{"formula": "SSeW", "sg": "No. 160", "xc": "vdW-DF-C09", "mean atomic volume [Å3/atom]": 19}
{"formula": "cubic Br₆K₂Sn", "case": "(001)-plane biaxial strain: +1.5%", "xc": "MACE-MPA-0+D3(BJ) (machine-learned potential)", "mean atomic volume [Å3/atom]": 33}
{"formula": "HfO₆Sr₂Ti", "sg": "No. 123", "case": "(001)-plane biaxial strain: -2%", "xc": "PET-OMAD-S (machine-learned potential)", "mean atomic volume [Å3/atom]": 12}
{"formula": "AlIn₃N₄", "sg": "No. 8", "case": "(001)-plane biaxial strain: +1.5%", "xc": "RPBE", "mean atomic volume [Å3/atom]": 15}
{"formula": "Sc5N4P", "sg": "R-3m", "case": "+3% biaxial strain in the (11-20) plane", "xc": "MACE-MPA-0 (machine-learned potential)", "mean atomic volume [Å3/atom]": 13}
{"formula": "In", "sg": "R-3m", "xc": "r²SCAN", "mean atomic volume [Å3/atom]": 33, "expt.": "In (I4/mmm): volume = 25.49 Å³/atom (diffraction)"}
{"formula": "As₅Mn₂Pr₄", "sg": "No. 164", "xc": "GGA-PBE", "mean atomic volume [Å3/atom]": 25}
{"formula": "NbRu2IrO8", "sg": "Imm2", "case": "at 5 GPa", "xc": "r²SCAN", "mean atomic volume [Å3/atom]": 11}
{"formula": "Ba2TiNbO6", "sg": "Fm-3m", "xc": "SevenNet-l3i5 (machine-learned potential)", "mean atomic volume [Å3/atom]": 14}
{"formula": "Ni₃Sb", "sg": "No. 194", "case": "(0001)-plane biaxial strain: +1.5%", "xc": "r²SCAN", "mean atomic volume [Å3/atom]": 13, "expt.": "unstrained Ni3Sb (Pmmn): volume = 13.02 Å³/atom (diffraction)"}
{"formula": "Ba₂NbO₆Sb", "sg": "No. 123", "xc": "GGA-PBE", "mean atomic volume [Å3/atom]": 15}
{"formula": "monoclinic P₂W", "case": "uniaxial [100] strain of -0.75%", "xc": "PET-OMat-S (machine-learned potential)", "mean atomic volume [Å3/atom]": 15, "expt.": "unstrained P2W (C2/m): volume = 14.60 Å³/atom (diffraction)"}